## hexagonal Fe2Mo (space group P6_3/mmc), +3% biaxial strain in the (10-10) plane, other dimensions held
PET-OMat-S (machine-learned potential) results
E_strained − E_unstrained: 28.92 meV/atom
mean in-plane normal stress in the tension-positive convention: 12.88 GPa

## wurtzite BeO, +1% biaxial strain in the (0001) plane, other dimensions held
HSE06@PBE results
calculated E_g (direct): 9.253 eV
expt.: unstrained BeO (P63mc): band gap 10.5 eV (300 K, average over anisotropy)

## galena (PbS), +0.75% biaxial strain in the (001) plane
GW (G0W0@PBE) results
calculated E_g: 0.8 eV
expt.: unstrained PbS (Fm-3m): band gap 0.41 eV (bulk)

## hexagonal AlB3N4 (space group P-6m2), at 1.5 GPa
GW (G0W0@PBE) results
calculated E_g (direct): 3.948 eV

## tetragonal TiNbN2 (space group I4_1/amd)
MS2 results
calculated E_g: 0.0 eV

## B1 LiCl, +3% biaxial strain in the (110) plane
PBEsol results
electron band mass: 0.46 m0

## trigonal Cd3S2Se (space group P3m1)
Stillinger-Weber (force field) results
bulk modulus: 58 GPa

## rhombohedral ZnGeS2 (space group R-3m)
PBE results
V/N: 18 Å³/atom

## tetragonal Hf3Nb3CN5 (space group P4mm)
PET-OMat-S (machine-learned potential) results
elastic stiffness c11: 445.1 GPa
elastic stiffness c12: 238.9 GPa
elastic stiffness c13: 135.6 GPa
elastic stiffness c33: 500.0 GPa
elastic stiffness c44: -10.93 GPa

## orthorhombic W3TeO12 (space group Pmmm)
MACE-MPA-0 (machine-learned potential) results
softest optical mode frequency at q = 0 (negative if unstable): -61.47 cm-1

## marcasite FeS2, -1% biaxial strain in the (001) plane
LDA results
remark: without LO-TO splitting
highest phonon wavenumber at q = 0 (without LO–TO splitting): 507 cm-1
expt.: unstrained FeS2 (Pnnm): highest zone-centre phonon 455 cm⁻¹ (Raman scattering)

## rhombohedral Be2Zn3S4Se (space group R3m)
r2SCAN results
V/N: 18 Å³/atom

## monoclinic GePb2C3 (space group C2/m)
PBE results
V/N: 19 Å³/atom

## cubic MnAg2Sn (space group Fm-3m)
r2SCAN+rVV10 results
total magnetic moment per atom: 1.1 μ_B/atom

## orthorhombic CdZrNi2In (space group Cmmm), +1% uniaxial strain along [001]
PBEsol results
V/N: 17 Å³/atom

## rhombohedral CsKPtCl3Br3 (space group R3m), on the lattice of CsRbPtCl3Br3
PBE results
elastic stiffness c33: 16.12 GPa
elastic stiffness c44: 3.47 GPa

## B1 ZnO
AM05 results
harmonic mean of the directional hole effective masses: 0.767 m0
expt.: ZnO (P63mc): hole mass 0.59 m_e (overall value)

## orthorhombic Y2BiNbO7 (space group Imma)
BLYP results
remark: doubtful: it includes the strain energy of another functional's geometry
heat of formation: -2.9 eV atom⁻¹

## tetragonal NbNi9Ga2 (space group P4/mmm), -1% biaxial strain in the (001) plane
PBEsol results
a: 3.540 Å
c-axis length: 10.70 Å
density: 9.418 g/cm³
mean nearest-neighbor separation: 2.492 Å
shortest Nb–neighbor distance in the first coordination shell: 2.503 Å
maximum first-shell bond length around niobium: 2.539 Å

## trigonal Zn2GeO3 (space group P3m1)
rev-vdW-DF2 results
density: 5.178 g/cm³
mean nearest-neighbor separation: 2.012 Å
a: 3.273 Å
c-axis length: 8.691 Å
mean radius of the first coordination shell around the oxygen site: 2.032 Å

## orthorhombic Ho3Co2Ga6 (space group Pmmn)
PBE results
V/N: 18 Å³/atom

## monoclinic Ru3IrO8 (space group P2/m), +1.5% shear strain between [100] and [001]
GFN1-xTB (tight binding) results
E_strained − E_unstrained: 0.675 meV/atom
shearing stress: 1.588 GPa

## rhombohedral BiIn3O6 (space group R3)
PBEsol results
a: 5.644 Å
c-axis length: 14.70 Å
density: 7.976 g/cm³
mean nearest-neighbor separation: 2.157 Å
shortest In–neighbor distance in the first coordination shell: 2.119 Å
maximum first-shell bond length around indium: 2.263 Å

## cubic Ga4PN3 (space group P-43m), on the lattice of Al4PN3
PET-OMAD-S (machine-learned potential) results
G_VRH: 77.61 GPa
Young's modulus (Voigt–Reuss–Hill average): 203.6 GPa
elastic stiffness c11: 247.7 GPa
elastic stiffness c12: 146.0 GPa
elastic stiffness c44: 103.0 GPa
Poisson's ratio (Hill): 0.311

## orthorhombic Lu4Ni13B4 (space group Cmmm)
PBE results
maximum site-projected spin moment: 0.000 μB

## rock salt YbSe (space group Fm-3m)
LDA results
D(E) averaged from about 0.2 eV below to about 0.2 eV above E_F: 0.684 states/eV per atom
avg. Fermi velocity v_F: 1.459 10⁵ m/s

## tetragonal Ba2ScTaO6 (space group P4/mmm), +1% biaxial strain in the (110) plane
PBE results
softest optical mode frequency at q = 0 (negative if unstable): -133.2 cm-1

## monoclinic InGaAlP3 (space group Cm), -3% uniaxial strain along [010]
r2SCAN results
calculated E_g: 1.6 eV

## WMoN2 (space group P3m1)
PET-MAD-S 1.6 (machine-learned potential) results
heat of formation: -0.2 eV atom⁻¹

## monoclinic LiAu7O4 (space group C2/m)
PBEsol results
average distance from the Au site to its 2 nearest neighbors: 2.028 Å

## tetragonal Hf2CTe2 (space group I4/mmm)
rev-vdW-DF2 results
remark: doubtful
D(E) averaged from about 0.2 eV below to about 0.2 eV above E_F: 0.223 states/eV per atom

## YInN2 (space group P4/nmm)
PBE results
remark: doubtful
static ε_r: 66